## Ti2Pd3 [Cmcm]
DFT-r2SCAN results
volume per atom: 15.4 Å³/atom
measured: volume 15.33 Å³/atom (diffraction)